Computed values

| compound | space group | observed | theory | remark | low-frequency dielectric constant |
|---|---|---|---|---|---|
| monoclinic zinc tungsten oxide | - | static permittivity 16.6 | RPBE | it relaxed far from the starting structure | 11.2 |
| tetragonal potassium azide | - | static permittivity 6.9 | PBE0 | - | 6.0 |
| wolframite-type MgWO4 | P2/c | static permittivity 18 (298 K, eps11 component, 5-500 kHz) | DFT-PBE | - | 14.7 |
| β-silver(I) molybdate | - | static permittivity 8.1 (polycrystal, microwave permittivity) | RPBE | - | 18.7 |
| fluorite CdF2 | Fm-3m | static permittivity 8.49 (fluorite, 298 K) | r2SCAN+rVV10 | - | 7.5 |
| CdI2-type cobalt dibromide | - | - | HSEsol | - | 5.7 |
| chalcopyrite ZGP | - | static permittivity 11.48 (chalcopyrite) | r2SCAN0 | - | 10.6 |
| lithium metagermanate | #36 | static permittivity 9.5 | HSEsol | - | 6.4 |
| CsCl-type CsBr | Pm-3m | static permittivity 6.51 (CsCl type) | revPBE+D3 | - | 8.5 |
| orthorhombic copper metagermanate | - | - | BLYP | it relaxed far from the starting structure | 5.9 |
| KTP-type KTA | - | static permittivity 18 | r2SCANh | - | 17.0 |
| B1 potassium fluoride | - | static permittivity 5.5 (table mostly at 300 K) | hybrid DFT (HSE06) | - | 6.0 |
| kotoite-type trinickel diborate | - | - | DFT-PBE | - | 10.3 |
| indium monoiodide | #63 | static permittivity 26 (orthorhombic, 298 K) | B3LYP | it relaxed far from the starting structure | 22.0 |
| rock-salt cobalt monoxide | - | static permittivity 12.9 (single crystal, 298 K, dielectric measurement) | r2SCAN+U, with HSE06's ε∞ | with the DFT code's ε∞ | 13.1 |
| BaTe4O9 | C2/c | BaTe4O9 (monoclinic): static permittivity 17.5 (ceramic, microwave frequency) | DFT-PBEsol | - | 18.8 |
| α-dibismuth trimolybdenum dodecaoxide | - | static permittivity 19 (ceramic, at microwave frequency) | DFT (LDA) | - | 26.4 |
| perovskite terbium manganite | - | static permittivity 19.85 (single crystal, along c, 5 K, infrared reflectivity) | B3LYP | - | 19.2 |
| YInO3 | P63cm | static permittivity 10 (295 K, impedance spectroscopy) | B3LYP | - | 13.1 |
| orthorhombic perovskite terbium orthoferrite | - | static permittivity 20.5 (orthorhombic perovskite, single crystal, along a, 300 K, infrared reflectivity fit) | PBE+D3 | - | 49.7 |
| diopside (CaMgSi2O6) | C2/c | static permittivity 10 (diopside) | B3LYP | - | 8.2 |
| zabuyelite (dilithium carbonate) | #15 | static permittivity 4.9 (monoclinic, at 166 kHz) | r2SCAN0 | - | 5.1 |
| CuBaB₂O₅ | #5 | static permittivity 7.3 (ceramic, microwave frequency) | r2SCAN+D3, with HSE06's ε∞ | - | 7.3 |
| sillenite-type Bi₁₂GeO₂₀ | - | static permittivity 38.6 (for longitudinal-wave transducer element) | r2SCAN+rVV10 | - | 33.4 |